We ran DFT-r2SCAN on Fe5RhPt2 in I4/mmm, no. 139 (under biaxial strain of +1% in the (001) plane) and found that its density of electronic states g(E) within roughly 0.2 eV on either side of the Fermi level is 0.832 states/eV per atom, its DOS spin polarization near EF is -63.31 % and its largest local spin magnetic moment μ_spin is 3.067 Bohr magnetons.
When KNa2YCl6 in R3 (+3% biaxial strain in the (0001) plane, other dimensions held) is calculated with DFT-r2SCAN, the calculated minimum direct band gap is 5.945 eV.
We ran DFT (LDA) on Al7P2N3Sb2 in Cm, no. 8 and found that its calculated energy band gap is 0.00 eV.
When BaMnAs in P4/nmm (at 4.5 GPa) is calculated with PET-OMat-S (machine-learned potential), the volume per atom is 21.6 A^3/atom.
When Mg3Ni2In2 in R-3m is calculated with BEEF-vdW, the density of electronic states g(E) within roughly 0.2 eV on either side of the Fermi level is 0.344 states/eV per atom.
We ran DFT-HSE06 on GaAl3P2As2 in C2, no. 5 and found that its E_f is -0.63 eV per atom.
When Pd3Ga2 in P-3m1 is calculated with DFT-PBEsol, the E_f is -0.54 eV per atom.
When UCuP2 in I4/mmm, no. 139 (under biaxial strain of +1.5% in the (001) plane) is calculated with PBEsol+SOC (remark: doubtful), the calculated energy band gap is 0.00 eV.
We ran MACE-MPA-0 (machine-learned potential) on SrVCoP2 in I-4m2, no. 119 and found that its frequency of the lowest Γ-point optical mode (negative values denote imaginary frequencies) is 92.41 cm⁻¹.
We ran DFT-HSE06 on PdIn2 in Fm-3m, no. 225 and found that its elastic constant C44 is 27.55 GPa, its Poisson's ratio (Hill) is 0.359, its isotropic aggregate VP is 3.777 km/s, its transverse wave speed cT in a polycrystalline solid is 1.773 km/s and its Debye temperature from elastic wave velocities is 212.5 K.
We ran DFT-PBEsol on Cd2CrAl3O8 in R-3m, no. 166 and found that its volume per atom is 10.7 A^3/atom.
When NiTe2 in Cmcm is calculated with vdW-DF3-opt2 (remark: doubtful: it includes the strain energy of another functional's geometry), the total-energy difference E − E_R-3m is 4.07 meV per atom.
We ran PET-MAD-S 1.6 (machine-learned potential) on Ba4W2SO7 in C2/m, no. 12 and found that its G_VRH is 46.88 GPa, its Hill-averaged Young's modulus is 123.8 GPa, its Poisson's ratio (Hill) is 0.320, its isotropic aggregate VP is 4.860 km/s, its transverse wave speed cT in a polycrystalline solid is 2.501 km/s and its Debye temperature from elastic wave velocities is 325.6 K.
When Ba2MnP2O8 in C2/m (+1.6% biaxial strain in the (001) plane) is calculated with DFT-r2SCAN, the magnetization M is 0.38 Bohr magnetons per atom.
We ran DFT-HSE06 on IrAuS4 in P2/m, no. 10 and found that its E_f is -0.32 eV per atom.
When Ba3Sr3Ir3Al2Ga in Cm, no. 8 (under uniaxial strain of +1.6% in the [010] direction, other dimensions fixed) is calculated with HSEsol, the density of electronic states g(E) within roughly 0.4 eV on either side of the Fermi level is 0.669 states/eV per atom, the total energy per atom referenced to zero strain is 1.821 meV per atom and the σ (uniaxial, tension positive) is 0.918 GPa.
We ran GAM on CsCuBr2I in I4/mmm, no. 139 (remark: doubtful: the cell is unstable against strain in DFT) and found that its elastic constant C11 is 19.35 GPa, its elastic constant C12 is 8.44 GPa, its elastic constant C13 is 4.61 GPa, its elastic constant C33 is 21.62 GPa and its elastic constant C44 is -1.02 GPa.
When ScAuTe2 in R-3m, no. 166 is calculated with r2SCAN+rVV10, the density of electronic states g(E) within roughly 0.2 eV on either side of the Fermi level is 0.088 states/eV per atom.
When Cu2HgSiSTe3 in Cm is calculated with SevenNet-0 (machine-learned potential) (remark: without LO-TO splitting), the ω_max(Γ) is 469 cm⁻¹.
Experiment gives TiTe (P63/mmc) at ambient pressure a volume of 20.34 Å³/atom (diffraction). When NiAs-type TiTe in P63/mmc (at 3 GPa) is calculated with DFT-PBEsol, the volume per atom is 19.8 A^3/atom.
We ran DFT (LDA) on MoCd6 in Fm-3m, no. 225 (remark: doubtful) and found that its density of electronic states g(E) within roughly 0.2 eV on either side of the Fermi level is 0.689 states/eV per atom and its largest local spin magnetic moment μ_spin is 0.000 Bohr magnetons.
We ran r2SCAN0 on SbGaS3 in R3m and found that its calculated energy band gap is 1.81 eV.
When TiCu5 in F-43m (+1.5% uniaxial strain along [110], other dimensions held) is calculated with r2SCAN+D3(BJ), the density of electronic states g(E) within roughly 0.2 eV on either side of the Fermi level is 0.665 states/eV per atom, the total energy per atom referenced to zero strain is 2.250 meV per atom and the σ (uniaxial, tension positive) is 3.874 GPa.
When Hf3Al in Pm-3n, no. 223 is calculated with PET-OMat-S (machine-learned potential), the frequency of the lowest Γ-point optical mode (negative values denote imaginary frequencies) is 77.06 cm⁻¹.
When MgPo in F-43m is calculated with DFT-PBEsol, the elastic constant C44 is 13.37 GPa, the Poisson's ratio (Hill) is 0.361, the isotropic aggregate VP is 2.872 km/s, the transverse wave speed cT in a polycrystalline solid is 1.338 km/s and the Debye temperature from elastic wave velocities is 135.3 K.
When BiTe (bismuth monotelluride) in Fm-3m, no. 225 (under biaxial strain of -1.5% in the (001) plane) is calculated with WC, the density of electronic states g(E) within roughly 0.2 eV on either side of the Fermi level is 0.736 states/eV per atom, the mean Fermi velocity ⟨vF⟩ is 12.27 10⁵ m/s, the total energy per atom referenced to zero strain is 7.526 meV per atom and the average in-plane stress (tensile positive) is -2.313 GPa.
We ran DFT-r2SCAN on AsS in F-43m and found that its density of electronic states g(E) within roughly 0.2 eV on either side of the Fermi level is 0.602 states/eV per atom and its mean Fermi velocity ⟨vF⟩ is 7.307 10⁵ m/s.
When Hf3Zr3Ta2N2 in Fmmm, no. 69 is calculated with r2SCAN+SOC (remark: doubtful: it includes the strain energy of another functional's geometry), the E_f is -0.75 eV per atom.
We ran DFT-HSE06 on HgZn4S3Se2 in Imm2, no. 44 (under biaxial strain of +1.2% in the (100) plane) and found that its calculated energy band gap is 1.90 eV.
We ran DFT-HSE06 on AuCuBr6 in R-3, no. 148 (remark: doubtful) and found that its calculated minimum direct band gap is 0.472 eV.
We ran r2SCAN-L on Cu5Zn4In in P4/mmm (+0.8% uniaxial strain along [110]) and found that its density of electronic states g(E) within roughly 0.2 eV on either side of the Fermi level is 0.231 states/eV per atom.
When Bi2Sb4O8BrCl in I4/mmm is calculated with TASK, the hole effective mass (harmonic mean over directions) is 0.786 mₑ.